First-principles data

Laves phase Mg2Cu3Si was studied in DFT (r2SCAN), where its volumetric mass density equals 5.29 g/cc, its energy relative to the most stable decomposition products equals -74 meV per atom, its atomisation energy per atom equals 3.54 eV per atom and its DOS(E_F) equals 0.21 per eV per atom.

Within DFT (r2SCAN), V3CrRu6Zn2 (space group P-3m1) is found to have a volumetric mass density of 9.85 g/cc, an energy relative to the most stable decomposition products of 17 meV per atom, an atomisation energy per atom of 5.12 eV per atom and a DOS(E_F) of 0.55 per eV per atom.

Ba3O2(O2) (space group P63/mmc) was studied in DFT (r2SCAN), where its magnetic moment equals 0.0 Bohr magnetons per atom.

Within r2SCAN+rVV10, Y3RuSb4 (space group P-3m1) (remark: the magnetic order is undecided) is found to have a maximum local magnetic moment of 0.23 μB, a saturation magnetization of 0.01 T, an unsigned degree of spin polarisation at E_F of 2 % and an energy gain of the FM state over the most stable alternative spin configuration of 1 meV per magnetic atom.

Within DFT (r2SCAN), InIrO (space group P1) is found to have a volumetric mass density of 11.90 g/cc, an energy relative to the most stable decomposition products of 77 meV per atom, an atomisation energy per atom of 5.12 eV per atom and a DOS(E_F) of 0.30 per eV per atom.

SrMo6Se5S (space group Pm) was studied in r2SCAN+rVV10, where its bulk elastic modulus equals 51 GPa.

BaCu3O4 (space group Cmmm) was studied in hybrid DFT (HSE06), where its magnetic moment equals 0.0 Bohr magnetons per atom.

clinopyroxene-type lithium metavanadate was studied in hybrid DFT (HSE06), where its calculated min. direct gap equals 4.77 eV. When it is measured, the band gap is 3.1 eV (powder, 295 K, diffuse reflectance).

Within r2SCAN+rVV10, Co3AsP (space group Amm2) is found to have a volume per atom of 12 Å^3/atom.

CuFe(CO3)2 (space group C2) was studied in r2SCAN+U+rVV10, where its maximum local magnetic moment equals 3.45 μB, its saturation magnetization equals 0.34 T and its energy gain of the FM state over the most stable alternative spin configuration equals -12 meV per magnetic atom.

Within r2SCAN+rVV10, CoGaSb2 (space group P21) is found to have a volume per atom of 21 Å^3/atom.

Within r2SCAN+U, GaTi3O6 (space group Pmn21) (remark: the magnetic order is undecided) is found to have a magnetic moment of 0.0 Bohr magnetons per atom.

Within DFT (r2SCAN), the (130) surface of Cs3SI (space group Cmcm) is found to have an E_surf of 0.1 J/m2.

Within DFT (r2SCAN), the (112) surface of NiTh4N4 (space group P4/nmm) (no spin) is found to have an E_surf of 1.3 J/m2.

Within DFT (r2SCAN), the (0001) surface of Ca5Fe6O14 (space group R-3) is found to have an E_surf of 0.9 J/m2.

AlGe (space group P4/mmm) was studied in DFT (r2SCAN), where its volumetric mass density equals 4.32 g/cc, its energy relative to the most stable decomposition products equals 317 meV per atom, its atomisation energy per atom equals 3.42 eV per atom and its DOS(E_F) equals 0.45 per eV per atom.